Computed values

Formula; Space group; System; Method; Remark; Result; experiment
PdAg3Co2Sn2; Pm; -; GGA-PBE; -; cell volume per atom 16.8 Å3/atom; -
SbAs; R3m; -; DFT-LDA; -; N(E) within ~0.2 eV of EF 0.071 states/eV per atom; -
Fe₂K₅O₆V; I4̄2d; -; PBE+U; -; largest on-site spin moment 3.650 Bohr magnetons; -
MgSi₈Ti₁₁; P4/m; -; r²SCAN; doubtful: it includes the strain energy of another functional's geometry; formation energy per atom -0.74 eV per atom; -
FeNi₂Pt; Fm3̄m; -; EAM (force field); -; lowest zone-center optical phonon frequency (negative if imaginary) 189.4 cm^-1; -
AlCu₇; P2/m; -; GGA-PBEsol; -; Fermi-level density of states 0.323 states/eV per atom; -
MgHgS2; R3m; +3% biaxial strain in the (0001) plane; r²SCAN; -; "strain energy per atom 13.53 meV atom⁻¹; average of the two in-plane principal stresses (tension taken as positive) 2.964 GPa"; -
Hf₂S₅SeTa; Cm; +1.5% biaxial strain parallel to (001); GGA-PBE; -; N(E) within ~0.2 eV of EF 0.298 states/eV per atom; -
In5AlN6; P-4m2; +1.5% biaxial strain in the (001) plane; GGA-PBEsol; -; "strain energy per atom 2.712 meV atom⁻¹; average of the two in-plane principal stresses (tension taken as positive) 2.108 GPa"; -
O₉Pb₃Ti₂Zr; Pmm2; -; r²SCAN; -; "a 3.979 Å; unit-cell edge length b 11.83 Å; length of lattice vector c 4.321 Å; theoretical density 7.777 g/cm3; average nearest-neighbor distance ⟨dNN⟩ 2.024 Å"; -
cubic KNbO₃; -; uniaxial [111] strain of +1.2%; DFT-LDA; without LO-TO splitting; top zone-centre optical mode 532 cm^-1; unstrained KNbO3 (cubic, Pm-3m): highest zone-centre phonon 826 cm⁻¹ (710 K, LO3 mode, IR reflectance)
LaAlO3; P3m1; -; HSE; -; calculated smallest valence-to-conduction band gap at the same k-point 4.174 eV; LaAlO3 (perovskite, R-3c): band gap 5.6 eV
Si₂Sn; Imm2; -; SCAN; doubtful: it includes the strain energy of another functional's geometry; formation energy per atom 0.16 eV per atom; -
Ba2MnMoO6; Fm-3m; +4.5% biaxial strain in the (001) plane, other dimensions held; HSE; -; largest on-site spin moment 4.530 Bohr magnetons; unstrained Ba2MnMoO6 (cubic rock-salt-ordered double perovskite, Fm-3m): ordered moment 4.04 μB (powder, for Mn, neutron diffraction)
GeSiCSn; Pmn21; -1% uniaxial strain along [001]; MACE-MPA-0 (machine-learned potential); -; cell volume per atom 18.7 Å3/atom; -
BLaNNi; P4/nmm; -; GGA-PBE; -; N(E) within ~0.2 eV of EF 0.428 states/eV per atom; -